Simulation summary

crystal  symmetry  case  functional  remark  result  measured
Ta2AuAl  I4/mmm  -  r2SCAN  doubtful  ωp ∥ c 3.847 eV  -
RbSc2Cl7  Cmmm  -  G0W0+BSE  -  EB of the lowest-lying direct exciton 0.935 eV; refractive index n at 589 nm with electron-hole interaction 1.871  -
anti-Ruddlesden-Popper Ca4Sb2O  -  -  r²SCAN+rVV10  -  calculated band gap 1.24 eV  -
ZrIrCoAl  F-43m  -  TPSS  doubtful: it includes the strain energy of another functional's geometry  E_form -0.75 eV atom⁻¹  -
VS2  R-3m  on the lattice of NbS2  HSE06  -  net spin moment 0.33 μB/atom  -
AuCu4  I4/m  -  r2SCAN  -  DOS near EF (about ±0.2 eV) 0.283 states/eV per atom  -
SrLaPt2As2  P-3m1  -  PBEsol  -  electron-phonon resistivity at 300 K 24.8 micro-ohm cm  -
wolframite-type GaNbO4  -  -  r2SCAN  doubtful  orientationally averaged effective hole mass (harmonic average) 2.134 m_0  -
WMn2Si  Fm-3m  -  HSE06  -  calculated band gap 0.00 eV  -
KLi2LaP2  P-3m1  -  GW (G₀W₀@PBE)  -  calculated smallest direct gap 1.929 eV  -
CdInGaSe2Te2  C2  -  r²SCAN+SOC  -  calculated smallest direct gap 1.254 eV  -
VInO2  R-3m  -  PBEsol+SOC  -  net spin moment 0.43 μB/atom  -
AlB2P2Sb  P3m1  -  HSEsol  -  calculated band gap 0.96 eV  -
ordered In0.25Ga0.75Sb  P-4m2  -  r2SCAN  -  crystallographic density Dx 5.546 g/cc; mean NN distance 2.685 Å; lattice parameter a 4.410 Å; unit-cell parameter c 12.49 Å; average of the 4 shortest interatomic distances from the Sb site 2.703 Å  -
Ag2FeSnS4  Fmm2  -  BEEF-vdW  -  mean atomic volume 23.8 Å³ per atom  Ag2FeSnS4 (I-42m): volume 22.57 Å³/atom (diffraction)
Ba2NiZn  R3m  -  HSE06  -  min. optical phonon freq. at Γ (imag. as negative) 39.40 1/cm  -